DFT results

According to HSE06 hybrid DFT, ScCdAgI6 (space group P312) has a calculated energy band gap of 1.91 eV.
At the r2SCAN+rVV10 level, Cs2SBr4 (space group P4/mmm) shows a calculated energy band gap of 1.92 eV.
At the HSE06 hybrid DFT level, AcKS2 (space group Fd-3m) shows a calculated energy band gap of 3.56 eV.
At the r2SCAN+rVV10 level, LiLaTe2 (space group P21/c) shows a calculated energy band gap of 1.26 eV.
At the r2SCAN meta-GGA level, wurtzite magnesium sulfide shows a calculated energy band gap of 4.12 eV.
According to r2SCAN meta-GGA, PdFeH (space group R3m) has a calculated energy band gap of 0.00 eV.
According to HSE06 hybrid DFT, HfGeTe4 (space group Cmc21) has a calculated energy band gap of 0.82 eV. In experiments on HfGeTe4 (Cmc21), the band gap is 0.6 eV (UV-vis-NIR absorption).
According to DD-r2SCANH with spin-orbit coupling, Rb2NO2I (space group Cm) has a calculated energy band gap of 6.53 eV.
According to HSE06 hybrid DFT, NbIrSr2O6 (space group I4/m) has a calculated energy band gap of 2.60 eV.
At the HSE06 hybrid DFT level, PaInO4 (space group R-3m) shows a calculated energy band gap of 4.43 eV.
At the HSE06 hybrid DFT level, α-barium pentafluoroaluminate shows a calculated energy band gap of 10.01 eV.
According to HSE06 hybrid DFT, AgZn4Te4Br (space group Cm) has a calculated energy band gap of 2.15 eV.
According to HSE06 hybrid DFT, Mg2LiIO6 (space group R3) has a calculated energy band gap of 4.83 eV.
According to r2SCAN meta-GGA, Al2Pt5Sc (space group I4/mmm) has a calculated energy band gap of 0.00 eV.
According to HSE06 hybrid DFT, PbTiO3 (PTO) (space group R3m) has a calculated energy band gap of 3.36 eV.
According to HSE06 hybrid DFT, marcasite FeS2 (space group Pnnm) has a calculated energy band gap of 2.24 eV.
At the HSE06 hybrid DFT level, RaBaN2H2 (space group I41md) shows a calculated energy band gap of 2.27 eV.
According to r2SCAN meta-GGA, Pd2Cu3Zn4In (space group R3m) has a calculated energy band gap of 0.00 eV.
At the GW (G0W0 from r2SCAN) level, Be4NaP3 (space group P4/mmm) (start: r²SCAN) shows a calculated energy band gap of 1.42 eV.
At the HSE06 hybrid DFT level, Na2Si2O5 (sodium disilicate) (space group Pbcn) shows a calculated energy band gap of 6.38 eV.
At the HSE06 hybrid DFT level, ThCePbO6 (space group Imm2) shows a calculated energy band gap of 1.85 eV.
At the HSE06 hybrid DFT level, KNbO3 (potassium niobate) (space group R-3) shows a calculated energy band gap of 5.56 eV.
According to r2SCAN meta-GGA, BeHI (space group Pna21) has a calculated energy band gap of 4.43 eV.
According to r2SCAN meta-GGA, InNi3H (space group Pm-3m) has a calculated energy band gap of 0.00 eV.
According to HSE06 hybrid DFT, Na3YCl6 (sodium yttrium chloride) (space group R-3) has a calculated energy band gap of 6.73 eV.
At the HSE06 hybrid DFT level, K2CsAs (space group Fm-3m) shows a calculated energy band gap of 1.73 eV.
At the HSE06 hybrid DFT level, USc2O6 (space group P-31m) shows a calculated energy band gap of 3.31 eV.
According to HSE06 hybrid DFT, Sr2ZnTeO6 (space group Fm-3m) has a calculated energy band gap of 3.32 eV. Experimentally, Sr2ZnTeO6 (C2/m) has a band gap of 4.14 eV (powder, 298 K, diffuse reflectance).
At the HSE06 hybrid DFT level, GaBe2CuSe4 (space group I-4) shows a calculated energy band gap of 2.49 eV.
According to r2SCAN meta-GGA, K2PbO3 (potassium plumbate) (space group Cmc21) has a calculated energy band gap of 1.83 eV.
At the r2SCAN meta-GGA level, LaPdSn (space group P63mc) shows a calculated energy band gap of 0.00 eV.
At the DD-r2SCANH with spin-orbit coupling level, SrGeI4 (space group P21/m) shows a calculated energy band gap of 3.47 eV.